First-principles data

## cubic Li₂PdIn (F4̄3m), +2.25% uniaxial strain along [111]
PET-MAD-S 1.6 (machine-learned potential) results
atomic volume: 16.2 A^3/atom

## CdZnO2 (P4mm), on the lattice of CdSnO2
DFT (LDA) results
remark: doubtful
density of states N(E) averaged over approximately EF ± 0.4 eV: 0.128 states/eV per atom

## tetragonal VNbO₄ (P4̄2₁m)
DFT-PBE results
D_calc: 5.169 g/cm^3
mean nearest-neighbour distance: 1.979 Å
cell length a: 4.724 Å
cell length c: 5.983 Å
mean V-site bond distance (CN = 6): 2.007 Å

## trigonal Cu₂InAlS₄ (P3̄m1)
SevenNet-l3i5 (machine-learned potential) results
remark: without LO-TO splitting
highest phonon wavenumber at q = 0 (without LO–TO splitting): 429 1/cm

## rhombohedral Cs₂VCl₃Br₃ (R3m), at 3 GPa
DFT-PBEsol results
density of states N(E) averaged over approximately EF ± 0.2 eV: 0.673 states/eV per atom
spin polarization P close to the Fermi level: 100 %
maximum atom-resolved spin moment: 0.929 Bohr magnetons

## Cu3Au-type Ni₃Mn
DFT-PBEsol results
magnetic moment: 1.16 μB/atom
observed: saturation moment per atom 1.1 μB (Cu3Au(L1_2) type, ordered, extrapolated to 0 K, highest reported value)

## PbTiO3 (R3m)
PBEsol+U results
atomic volume: 12.3 A^3/atom
observed: PbTiO3 (P4mm): volume 12.66 Å³/atom (90 K, diffraction)

## EuSnO2Cl2 (P4mm)
DFT-PBEsol results
atomic volume: 17.1 A^3/atom

## trigonal CdZnSe₂ (P3m1), +1% uniaxial strain along [0001]
DFT-PBEsol results
mh* (harmonic average over directions): 0.185 m0
strain-induced change in total energy: 0.627 meV/atom
uniaxial stress (tension positive): 0.849 GPa

## cubic KNaSbNbO₆ (F4̄3m), +3% biaxial strain in the (110) plane
DFT-PBE results
total (electronic + ionic) dielectric constant: 68.6

## tetragonal MgSnSe₂ (P4mm)
DFT (LDA) results
atomic volume: 25.3 A^3/atom

## orthorhombic ZrCoH₃ (zirconium cobalt hydride) (Cmcm), +1.5% biaxial strain in the (001) plane
DFT-PBE results
density of states N(E) averaged over approximately EF ± 0.2 eV: 0.386 states/eV per atom
spin polarization P close to the Fermi level: 5.46 %
maximum atom-resolved spin moment: 0.628 Bohr magnetons
strain-induced change in total energy: 2.581 meV/atom
direction-averaged in-plane stress σip (positive for tension): 3.630 GPa

## CdSnO2 (P4mm)
PBE+D3(BJ) results
ΔHf: -1.01 eV per atom

## monoclinic Ge₉SnSi₂ (Cm), +3% uniaxial strain along [010]
GFN1-xTB (tight binding) results
strain-induced change in total energy: 5.734 meV/atom
uniaxial stress (tension positive): 2.403 GPa

## rhombohedral In₂GaAlSe₆ (R3), +3% uniaxial strain along [0001]
DFT-r2SCAN results
remark: doubtful
density of states N(E) averaged over approximately EF ± 0.2 eV: 0.008 states/eV per atom

## B2 TaRu (Pm3̄m)
revPBE results
density of states N(E) averaged over approximately EF ± 0.2 eV: 1.567 states/eV per atom
⟨vF⟩: 3.155 10⁵ m/s

## tetragonal Ba₂TiSnO₆ (P4/mmm)
DFT-r2SCAN results
remark: doubtful: it includes the strain energy of another functional's geometry
ΔHf: -2.94 eV per atom

## rhombohedral Cd₂Zn₃S₄Se (R3m)
DFT-HSE06 results
calculated minimum vertical band gap: 2.414 eV

## PdTa2S4Se2, sheet
DFT-r2SCAN results
work function: 5.55 eV

## hexagonal MgCu₂VO₄ (P6̄m2), -1.5% biaxial strain in the (0001) plane, other dimensions held
AM05+U results
calculated band gap Eg: 0.00 eV

## cubic Mo₂Ir (Fm3̄m)
DFT (LDA) results
ΔHf: 0.62 eV per atom

## hexagonal Hf₃Si₃N₈ (P6̄), on the lattice of Ge3Si3N8
mBJ results
CBM effective mass: 0.53 m0

## rhombohedral Co₃SeSn₂S (R3m)
DFT-PBE results
atomic volume: 16.2 A^3/atom

## MgCdTe2 (P-4m2), on the lattice of MgMnTe2
DFT-PBEsol results
mean nearest-neighbour distance: 2.736 Å
mean Cd-site bond distance (CN = 4): 2.763 Å

## rhombohedral Ni₃SO₆ (R3)
DFT-PBEsol results
remark: not the ground state
elastic stiffness coefficient c44: 57.31 GPa
maximum atom-resolved spin moment: 1.562 Bohr magnetons
Poisson's ratio (Voigt–Reuss–Hill average): 0.311
longitudinal wave velocity of the polycrystalline aggregate: 6.925 km s⁻¹
aggregate shear-wave velocity VS: 3.628 km s⁻¹
θD from elastic constants: 580.7 K

## hexagonal VBC (P6̄m2), +1.2% biaxial strain in the (11-20) plane
DFT-r2SCAN results
calculated band gap Eg: 0.00 eV

## tetragonal Pb₃S₂Se (I4/mmm)
SevenNet-l3i5 (machine-learned potential) results
K0: 50 GPa

## cubic Ni (nickel) (Fm3̄m)
DFT-r2SCAN results
K0: 219 GPa
observed: bulk modulus 186 GPa (isothermal)

## cubic In₄Sb₃P (P4̄3m), -0.75% uniaxial strain along [110]
DFT (LDA) results
frequency of the lowest Γ-point optical mode (negative values denote imaginary frequencies): 40.53 1/cm

## trigonal Ga₃Te₂S (P3̄m1), P-3m1 order with 33% unlike pairs
DFT-PBEsol results
density of states N(E) averaged over approximately EF ± 0.4 eV: 0.395 states/eV per atom

## NaCrO2 (C2/m), +1.12% shear strain between [010] and [001]
DFT-r2SCAN results
mean nearest-neighbour distance: 2.093 Å
shortest Cr nearest-neighbour distance: 2.015 Å
longest Cr–neighbour distance in the first coordination sphere: 2.017 Å

## rhombohedral Y₂Ni₃PCl (R3m), +1% uniaxial strain along [0001]
DFT-PBE results
density of states N(E) averaged over approximately EF ± 0.2 eV: 0.504 states/eV per atom
strain-induced change in total energy: 0.120 meV/atom
uniaxial stress (tension positive): 0.348 GPa